First-principles data

B2 RuSc (space group Pm-3m) by GGA-PBEsol → enthalpy of formation -0.5 eV/atom; vs experimental value: formation enthalpy -89 kJ/mol, or -0.4612 eV/atom (powder, direct synthesis calorimetry)
tetragonal FHg (space group I4/mmm) by BEEF-vdW → enthalpy of formation -1.2 eV/atom; vs experimental value: formation enthalpy -492 kJ/mol for Hg2F2, or -1.27 eV/atom (tetragonal, 298 K)
Heusler Pd2SnZr by OFR2 → enthalpy of formation -0.7 eV/atom
mullite-type BiMn2O5 by HSEsol → enthalpy of formation -1.7 eV/atom
SeCl4 (space group C2/c) by r2SCAN-L → enthalpy of formation -0.4 eV/atom; vs experimental value: formation enthalpy -191 kJ/mol, or -0.396 eV/atom (monoclinic)
orthorhombic GeS (space group Pnma) by vdW-DF2 → enthalpy of formation -0.4 eV/atom; vs experimental value: formation enthalpy -69 kJ/mol, or -0.358 eV/atom (298 K)
cubanite (CuFe2S3) (space group Pnma) by DFT-LDA (remark: it relaxed far from the starting structure) → enthalpy of formation -0.4 eV/atom
marcasite-type RuAs2 (space group Pnnm) by HSE → enthalpy of formation -0.6 eV/atom
cubic S3Tm2 (space group Ia-3) by RPBE → enthalpy of formation -2.0 eV/atom
orthorhombic Os2Si3 (space group Pbcn) by PBE+D3 → enthalpy of formation -0.5 eV/atom; vs experimental value: formation enthalpy -49.5 kcal/mol, or -0.429 eV/atom (298 K)
tetragonal CeCoIn5 (space group P4/mmm) by optB88-vdW → enthalpy of formation -0.3 eV/atom
α-AsMn by BLYP → enthalpy of formation -0.1 eV/atom; vs experimental value: formation enthalpy -13.7 kcal/mol (298 K)
Mo2S3 (space group P21/m) by BEEF-vdW, with its ensemble's spread → enthalpy of formation -0.7 eV/atom; vs experimental value: formation enthalpy -407 kJ/mol (298 K)
monoclinic AgIn3K2Se6 (space group C2/c) by BLYP → enthalpy of formation -0.8 eV/atom
FeSi-type OsSi by vdW-DF-cx → enthalpy of formation -0.4 eV/atom; vs experimental value: formation enthalpy -65.2 kJ/mol (298 K)
trigonal EuMg2Sb2 (space group P-3m1) by r²SCAN → enthalpy of formation -0.9 eV/atom
α-ThSi2-type LaSi2 by r2SCANh → enthalpy of formation -0.7 eV/atom; vs experimental value: formation enthalpy -44.4 kcal/mol (298 K)
rhombohedral Co3Lu (space group R-3m) by AM05 → enthalpy of formation -0.2 eV/atom
monoclinic BiO8Se2V (space group P2_1/c) by r2SCAN+D4 → enthalpy of formation -1.5 eV/atom
rock-salt AgCl (space group Fm-3m) by DFT-LDA → enthalpy of formation -0.5 eV/atom; vs experimental value: formation enthalpy -127 kJ/mol (298.15 K)
rhombohedral BiI3 by SCAN → enthalpy of formation -0.4 eV/atom; vs experimental value: formation enthalpy -150 kJ/mol (298 K)
inverse spinel CoFe2O4 (space group Imma) by GGA-PBEsol → enthalpy of formation -1.2 eV/atom; vs experimental value: CoFe2O4 (Fd-3m): formation enthalpy -1089 kJ/mol (298 K)
c-BP by MS2 → enthalpy of formation -0.5 eV/atom; vs experimental value: formation enthalpy -115.5 kJ/mol, or -0.5984 eV/atom (298 K, fluorine combustion calorimetry)
orthorhombic GeP4Rb4Se12 (space group Pca2_1) by GGA-PBE → enthalpy of formation -0.6 eV/atom